Simulation summary

DFT-LDA gives the (11-20) surface of SnSiGe2 [P3m1] (4.1 Å film, hydrogen-capped) a computed band gap of 2.50 eV. GGA-PBEsol gives monoclinic scandium tantalate [Pc] a computed band gap of 2.94 eV. r²SCAN gives zinc-blende cadmium selenide [F-43m] a computed band gap of 1.10 eV. In experiments on it, the band gap is 1.7 eV (zincblende, 300 K). GGA-PBE gives a slab model of the (110) surface of SrHg (about 8 Å thick, with barium in place of the outermost strontium) a computed band gap of 0.00 eV. GGA-PBEsol gives the (11-20) surface of CuPt-ordered Ga2PAs [R3m] (3.9 Å film) a computed band gap of 1.66 eV. Experimentally, bulk Ga2PAs (alloy, F-43m) has a band gap of 2.0 eV (300 K). HSE03 gives an ultrathin sheet of hexagonal ordered In0.5Ga0.5Te [P6_3mc] (2L) a computed band gap of 1.24 eV. GGA-PBEsol gives rhombohedral ordered In0.4Al0.6As [R3m] a computed band gap of 0.67 eV. GGA-PBEsol gives the tetragonal Sc2CN (110) surface [P4/mmm] (t_film = 4.6 Å) a computed band gap of 0.00 eV. PBEsol0 gives Y3NbO7 [Cmcm] a computed band gap of 5.02 eV. DFT-LDA predicts that potassium zinc fluoride fluoroperovskite has a computed band gap of 3.44 eV. PBEsol+D3 predicts that the rhombohedral ordered Mg0.5Zn0.5Se (11-20) surface [R3m] (t_film = 6.1 Å) has a computed band gap of 2.46 eV. r²SCAN predicts that hexagonal sodium bismuthide [P6_3/mmc] has a computed band gap of 0.30 eV. Measurements on Na3Bi (6-layer polytype, P63/mmc) find a band gap of 0.07 eV (film, 4 layers, 4.5 K, scanning tunnelling spectroscopy). WC predicts that the orthorhombic In2AlAs3 (010) surface [Imm2] (t_film = 6.3 Å) has a computed band gap of 0.43 eV. PBE0@PBE gives monoclinic AsSbSTe2 [C2/m] a computed band gap of 1.34 eV. RPBE+D3 predicts that the monoclinic ordered Sn0.5Ge0.25Si0.25 (110) surface [C2/m] (film thickness: 18.3 Å, termination: H) has a computed band gap of 0.36 eV. r2SCAN+rVV10 gives an ultrathin sheet of rhombohedral GST124 [R3m] (1 monolayer) a computed band gap of 0.50 eV.